{"compound": "Co5NiCu", "space_group": "I4mm", "method": "DFT (PBEsol)", "net magnetic moment [μB per atom]": 1.2}
{"compound": "post-perovskite Mn2O3", "space_group": "Cmcm", "expt.": "Mn2O3 (Ia-3): volume 10.43 Å³/atom (diffraction)", "method": "SevenNet-0 (machine-learned potential)", "volume [Å³ per atom]": 10}
{"compound": "Pt4PdFe7", "space_group": "P-1", "method": "EAM (force field)", "remark": "without LO-TO splitting", "highest zone-center phonon frequency [cm⁻¹]": 269}
{"compound": "SiGe", "space_group": "I-4m2", "method": "DFT (r2SCAN)", "density of states within about 0.2 eV of the Fermi level [states/eV per atom]": 0.337, "mean Fermi velocity [10⁵ m/s]": 13.57}